DFT results

1. ordered GeSn1.5Si0.5N4 [C2]: LDA (remark: doubtful: the cell and its end members may not have kept one structure) mixing energy relative to GeSi2N4 and GeSn2N4 in the I-42d structure 47.20 meV/atom
2. O8Pb6Si [P63mc]: HSE06@PBE computed widest DOS gap near the Fermi level EF 3.234 eV, computed energy gap between occupied and unoccupied states 3.234 eV
3. SSb2SeTe [P2/m]: PET-MAD-S 1.6+D3(BJ) (machine-learned potential) bulk modulus 36 GPa
4. LaNbO4 [I41/a], (001) surface, 5.7 Å film: PBEsol CBM depth below vacuum 2.6 eV
5. In [Im-3m]: PBE atomic volume 28 Å³/atom; vs lab value: In (I4/mmm): volume = 26.02 Å³/atom (diffraction)
6. Hf2KLaO6 [I-42m]: PBEsol unit-cell parameter a 5.688 angstrom, cell parameter along the c axis 8.323 angstrom, density ρ 7.783 g/cc, mean distance to the closest neighbouring atom 2.179 angstrom, minimum nearest-neighbour distance 2.076 angstrom
7. C40 Si2V [P6422], (0001) slab, 4.2 Å film: PW91 (remark: doubtful: it includes the strain energy of another functional's geometry) surface formation energy 2.0 J m⁻²
8. stishovite (O2Si), (100) slab, 12.6 Å film: LAK ionization potential 9.1 eV; vs lab value: O2Si (amorphous): ionisation energy = 9.4 eV